Computed values

rhombohedral SnZrFeLiO6 (space group R3) by DFT (PBEsol) (remark: not the ground state) -> volume 11.2 Å³/atom
rhombohedral SnCuPTe (space group R3m) by DFT (PBEsol) -> volume 25.3 Å³/atom
rhombohedral FeMn3Hf2 (space group R-3m), +2% axial strain in the [0001] direction by DFT (r2SCAN) (remark: doubtful) -> volume 14.5 Å³/atom
alpha-hafnium nitride bromide by rVV10 -> volume 21.5 Å³/atom; vs measured: volume 21.12 Å³/atom (diffraction)
tetragonal Cs2POF5 (space group I4mm) by DFT (PBEsol) (remark: doubtful: two programs disagree under PBEsol) -> volume 19.3 Å³/atom
orthorhombic molybdenum monocarbide (space group Cmcm), at p = 4 GPa by PET-OMAD-S (machine-learned potential) -> volume 10.8 Å³/atom
trigonal In3AuCo (space group P3m1), at p = 9 GPa by optB86b-vdW -> volume 18.3 Å³/atom
orthorhombic Zn3MgO2S2 (space group Pmm2) by DFT (r2SCAN) -> volume 13.5 Å³/atom
RbNa2SbO4 (space group I-42m), +1% biaxial strain in the (001) plane by MACE-MPA-0+D3(BJ) (machine-learned potential) -> volume 17.2 Å³/atom
orthorhombic TaNb3AsBi3 (space group Pmm2), -1.2% axial strain in the [010] direction by hybrid DFT (HSE06) -> volume 21.2 Å³/atom
cubic scandium tribromide (space group Pm-3m) by DFT (r2SCAN) -> volume 36.7 Å³/atom
trigonal Ga3InSb3As (space group P3m1) by DFT-LDA -> volume 27.6 Å³/atom
rhombohedral NiPt2CoSi2 (space group R3m), ε_biax = +0.75% in the (0001) plane by SevenNet-0 (machine-learned potential) (remark: doubtful: it relaxed to a cell whose proportions differ from the given one's by over 8%) -> volume 13.9 Å³/atom
cubic LaMg4Ba (space group F-43m) by BEEF-vdW -> volume 30.9 Å³/atom
tetragonal Pt4MoW (space group P4/mmm) by hybrid DFT (HSE06) -> volume 15.1 Å³/atom
tetragonal Sn2AgMgSr (space group I-4m2), -1.5% axial strain in the [001] direction by r2SCAN+D3(BJ)+SOC -> volume 25.8 Å³/atom
rhombohedral Al2Ga3N5 (space group R3m) by PET-OMat-S (machine-learned potential) -> volume 11.3 Å³/atom
cubic Li6OTe2 (space group Fm-3m) by DFT (PBEsol) -> volume 17.0 Å³/atom
orthorhombic Ni3Ta (space group Fmmm) by DFT-LDA -> volume 11.6 Å³/atom; vs measured: Ni3Ta (Pmmn): volume 12.34 Å³/atom (diffraction)
tetragonal GaZn2Mo (space group P4/mmm) by DFT (r2SCAN) -> volume 14.3 Å³/atom
monoclinic Ga2Al2GeAs2Se (space group C2) by DFT (r2SCAN) -> volume 23.3 Å³/atom
orthorhombic Al4InP3As2 (space group Imm2) by PET-OMAD-S (machine-learned potential) -> volume 22.3 Å³/atom
monoclinic InSiTe2S (space group C2) by rVV10 -> volume 29.2 Å³/atom
monoclinic SnCa2GeSe4 (space group P2/m) by hybrid DFT (HSE06) -> volume 25.9 Å³/atom
layered perovskite strontium pyroniobate (space group Cmc21) by DFT (r2SCAN) -> volume 13.9 Å³/atom; vs measured: volume 13.58 Å³/atom (diffraction)
monoclinic AuAg2Pd3O6 (space group P2/m) by DFT (r2SCAN) -> volume 13.7 Å³/atom
In2Al5As4Bi3 (space group R3m) by DFT (PBEsol) -> volume 28.0 Å³/atom
monoclinic Pd10VTa (space group C2/m) by hybrid DFT (HSE06) -> volume 15.0 Å³/atom
monoclinic ZnMg2S3 (space group Cc) by r2SCAN+D3(BJ) -> volume 21.3 Å³/atom
rhombohedral BiSbIn2O6 (space group R3) by hybrid DFT (HSE06) -> volume 15.3 Å³/atom
orthorhombic SrRa3O4 (space group Cmmm) by DFT (PBEsol) -> volume 21.3 Å³/atom
trigonal In2Ag3Ni (space group P-3m1) by HISS -> volume 17.4 Å³/atom